DFT results

LiO2 in Pbca, No. 61 by DFT-r2SCAN → calculated minimum direct band gap 0.518 eV
Pu in Fddd, No. 70 by DFT-r2SCAN → cell volume per atom 17.3 A^3/atom; vs experimental value: Pu (P21/m): volume 20.04 Å³/atom (diffraction)
Ti2Ta4Nb in P-1, No. 2 by PET-MAD-S 1.6 (machine-learned potential) → G_Hill 28.83 GPa, aggregate Young's modulus Y (VRH) 80.44 GPa, VRH Poisson's ratio 0.395, polycrystalline P-wave velocity 3.704 km s⁻¹, isotropic aggregate VS 1.543 km s⁻¹, θD from elastic constants 198.8 K
W3MoS4Se2Te2 in P3m1, P substituting for S (site 4 of 4), 1 in 16 by rVV10 → substitutional energy 1.31 eV